DFT results

## KAsF$_6$ (potassium hexafluoroarsenate) in P$\bar{1}$
r2SCAN+rVV10 results
volume: 16 Å³ per atom
measured: KAsF6 (R-3): volume = 14.17 Å³/atom (291 K, diffraction)

## GaRuMoV in F$\bar{4}$3m
DFT-PBEsol results
volume: 14 Å³ per atom

## wollastonite (CaSiO3) in P-1
hybrid DFT (HSE06) results
calculated band gap: 6.7 eV

## Sr2Mg7As6 in R-3
hybrid DFT (HSE06) results
calculated band gap: 2.0 eV

## pyrochlore neodymium zirconate
DFT (r2SCAN) results
volume: 14 Å³ per atom
measured: volume = 13.86 Å³/atom (diffraction)

## Ba$_3$K$_2$RbP$_3$ in Amm2
r2SCAN+rVV10 results
static dielectric constant: 35

## TcRh3 in R-3m
DFT (r2SCAN) results
density: 12.21 g/cm³
energy above competing phases: 79 meV/atom
cohesive energy: 5.71 eV/atom
states at Fermi level: 1.11 per eV per atom

## ULiCl$_6$ in R$\bar{3}$
r2SCAN+rVV10 results
density: 3.74 g/cm³
energy above competing phases: 8 meV/atom
cohesive energy: 3.97 eV/atom

## Mn$_3$SeS$_2$ in P6$_3$/mmc
r2SCAN+rVV10 results
formation energy: -1.0 eV per atom

## Sr$_2$BH$_4$I$_3$ in P3m1, wavelength: 1064
crystal optics for second-harmonic generation (r2SCAN's bands, shifted to HSE06's gap) results
birefringence at 1064 nm: 0.007

## CsGeI3 in R3m
HSE06 with spin-orbit coupling results
Rashba coefficient of the valence edge in HSE06: 0.10 eV Å
overall share of the conduction edge's spins on one axis in HSE06: 50 %
excess of the least direct gap over the band gap with spin-orbit coupling in HSE06: 0.01 eV
overall share of the valence edge's spins on one axis in HSE06: 50 %
valley splitting of the valence edge in HSE06: 0.000 meV

## IrHf$_2$Si in Amm2
rev-vdW-DF2 results
density: 13.38 g/cm³
states at Fermi level: 0.576 per eV per atom

## Ni$_5$TiKTe$_2$ in P4/mmm
r2SCAN+rVV10 results
magnetic moment: 0.0 μB per atom

## Tl$_2$OHCl in P2$_1$/m
vdW-DF-cx results
volume: 21 Å³ per atom

## In$_2$Li$_2$KAs$_3$ in P$\bar{4}$m2
DFT (r2SCAN) results
electronic permittivity: 9.26
lowest optical vibration: 51 cm⁻¹
highest vibration at Γ, with the longitudinal shift: 411 cm⁻¹
frequency of K in step with its own copies: 76 cm⁻¹

## CuThPO in P4/nmm
DFT (r2SCAN) results
density: 9.04 g/cm³
energy above competing phases: -47 meV/atom
cohesive energy: 6.20 eV/atom
states at Fermi level: 0.03 per eV per atom

## KNO3 in P63/mmc
DFT (r2SCAN) results
formation energy: -1.0 eV per atom
measured: KNO3 (niter, Pnma): formation enthalpy = -494.5 kJ/mol (298 K)

## AgSr$_2$PH$_2$ in P6$_3$/mmc
r2SCAN+rVV10 results
formation energy: -0.7 eV per atom

## FeNiF$_6$ in P$\bar{1}$
r2SCAN+U results
bulk modulus: 39 GPa

## cubic antiperovskite Ca$_3$PN
DD-r2SCANH results
excess of the least direct gap over the band gap by DD-r2SCANH: 0.00 eV

## GaP (gallium(III) phosphide)
HSE06, of the electrons alone, at long wavelengths results
birefringence: 0.000
refractive index: 2.990
measured: refractive index = 3.2 (optical region)

## ordered CsSn$_{0.5}$Ge$_{0.5}$Br$_3$ in Cm
r2SCAN+rVV10 results
lowest optical vibration: 27 cm⁻¹
highest vibration at Γ, with the longitudinal shift: 196 cm⁻¹
frequency of Cs in step with its own copies: 35 cm⁻¹

## AlAg$_2$Zr$_2$ in I4/mmm
DFT (r2SCAN) results
magnetic moment: 0.0 μB per atom

## IrAcB in Cmce
PBE, from the Fermi surface results
mean plasma frequency: 2.15 eV

## HgCu$_2$Ti in Fm$\bar{3}$m
r2SCAN with the coupling to phonons results
Sommerfeld coefficient γ in r2SCAN: 6.70 mJ/(mol K²)

## BeAl$_3$ThO$_{12}$B$_3$ in R32
DFT (r2SCAN) results
formation energy: -3.1 eV per atom

## KGaGe in P63/mmc
DFT-PBE results
formation energy: -0.2 eV per atom

## TlSr$_2$N in Cmcm
r2SCAN+rVV10, from the Fermi surface results
mean plasma frequency: 2.73 eV

## In$_4$Ca$_5$Li$_6$Cl$_{20}$ in P$\bar{3}$
r2SCAN+rVV10 results
density: 2.58 g/cm³
energy above competing phases: 43 meV/atom
cohesive energy: 3.77 eV/atom

## Cs2Pb2O3 in R-3m
DFT (r2SCAN) results
electronic permittivity by r2SCAN: 4.48

## Bi$_4$Ba$_3$NaO$_{12}$ in Im$\bar{3}$m
DFT (r2SCAN) results
volume: 16 Å³ per atom

## AuCu3-type In$_3$Sc in Pm$\bar{3}$m
DFT (r2SCAN) results
density: 7.14 g/cm³
cohesive energy: 3.20 eV/atom
states at Fermi level: 0.52 per eV per atom